1. Ge5Se3Te2 (#12), at a pressure of 1.5 GPa: MN15 theoretical direct band gap 1.477 eV
2. MgGeO3 (P21/m), at 3 GPa: HSE06+D3 theoretical direct band gap 5.357 eV [experimental value: MgGeO3 (Pbca) at ambient pressure: optical gap 5.68 eV (polycrystal, 295 K, diffuse reflectance)]
3. CuMgKSe2 (#13): DFT-r2SCAN theoretical direct band gap 2.596 eV
4. C4Cl4S3 (#2), at a pressure of 2 GPa: HSE06+D3 theoretical direct band gap 3.147 eV, hole effective mass (harmonic mean over directions) 3.432 m_0